First-principles data

r2SCAN meta-GGA predicts that Fe3Ga4V9 [Pm] (remark: the magnetic order is undecided) has a net magnetization of 0.1 μ_B/atom.
HSE06 hybrid DFT gives sodium aluminum carbonate hydroxide [Imma] a theoretical band-gap energy of 7.1 eV.
r2SCAN meta-GGA predicts that NiCu8 [P-3m1] has a shear modulus G of 63 GPa and a modulus of elasticity in tension of 168 GPa.
In experiments on CuGaTe2 (I-42d), the formation enthalpy is -168.2 kJ/mol. r²SCANh gives chalcopyrite copper gallium telluride a formation energy per atom of -0.4 eV atom⁻¹.
DD-r²SCANH with spin-orbit coupling predicts that Hf3SnO8 [P1] has a theoretical band-gap energy of 6.3 eV.
HSE06 with spin-orbit coupling gives BiIn2GaS6 [P21/m] an energy gap Eg from the HSE06 hybrid functional with spin–orbit interaction of 2.34 eV, a VB-edge spin splitting Δv from HSE06 of 0.000 meV, a coefficient of the k-linear term in the valence-band-edge spin splitting calculated with HSE06 of 0.00 eV Å, a Rashba character of the spin texture around the valence band maximum in HSE06 of 0.00 %, a CBM spin splitting (HSE06) of 0.000 meV and a HSE06 linear spin-splitting constant α_CBM of 0.00 eV Å.
r2SCAN meta-GGA gives Lu2O5Zr [P1] a density ρ of 8.30 g/cm^3, an E_hull (compound itself excluded from the hull) of 30 meV per atom and a cohesive energy of the solid of 7.37 eV atom⁻¹.
the study of a defect (r²SCAN, against HSE06's band edges, with one trapped carrier's self-interaction removed) predicts that Na on Cd's site in CdZnSi2P4 [I-4] has a formation energy of the defect with the Fermi level at mid-gap, under growth conditions that favour it of 1.16 eV and a formation energy of the defect on its preferred site (Fermi level at midgap, most favourable chemical potentials) of 1.16 eV.
r2SCAN meta-GGA predicts that a (112)-oriented surface of Hf3Lu4O12 [P-1] has a surface energy σ of 1.0 J/m².
r2SCAN meta-GGA predicts that Ge5O15Ti3Zr2 [Pmm2] has a net magnetization of 0.0 μ_B/atom.
r2SCAN meta-GGA gives layered antiperovskite Br3Li7O2 [I4/mmm] a bulk modulus of 39 GPa.
RPBE predicts that a (110)-oriented surface of GeMn2V [Fm-3m] has a non-dissociative NH3 adsorption energy with the RPBE functional of -0.57 eV.
r2SCAN meta-GGA predicts that a (11-20)-oriented surface of Ga3Hf3Nb2 [P63/mcm] has a surface energy σ of 2.4 J/m².
r²SCAN, from the Fermi surface predicts that NdNi9U2 [R-3m] has an average plasma frequency ωp of 1.65 eV.
r²SCAN+U predicts that ilmenite-type MnSnO3 [R-3] (face: (0 1 2)) has a Gibbs free energy of OH adsorption of 0.99 eV.
r2SCAN meta-GGA gives a (11-20)-oriented surface of InY4Zn3 [R-3m] a r2SCAN energy change on adsorption of NH3 without dissociation of -1.07 eV.
r2SCAN meta-GGA predicts that the (111) surface of Mg16SbS15 [Fmm2] has a surface energy σ of 0.6 J/m².
r2SCAN meta-GGA predicts that Ca2Ge3Zn6 [P-62m] has a shear modulus G of 43 GPa and a modulus of elasticity in tension of 107 GPa.
r2SCAN meta-GGA predicts that AsCa2NZn [P4/mmm] has a formation energy per atom of -1.0 eV atom⁻¹.
r2SCAN meta-GGA predicts that Mo4NbNi4P4 [I4/m] has a bulk modulus of 249 GPa.
r2SCAN meta-GGA gives YTl2 [Cmmm] a density ρ of 10.32 g/cm^3, an E_hull (compound itself excluded from the hull) of 5 meV per atom, a cohesive energy of the solid of 3.13 eV atom⁻¹ and a DOS at the Fermi level of 0.46 per eV per atom.
r²SCAN+rVV10 predicts that chalcopyrite lithium indium sulfide has a net magnetization of 0.0 μ_B/atom.
When Al2H4O9Si2 (Cc) is measured, the volume is 9.67 Å³/atom (12 K, diffraction). r²SCAN+D4 gives Al2H4O9Si2 [Cc] an average volume per atom of 10 A^3/atom.
HSE06 hybrid DFT gives TaNbO4 [C2/c] a theoretical band-gap energy of 1.3 eV.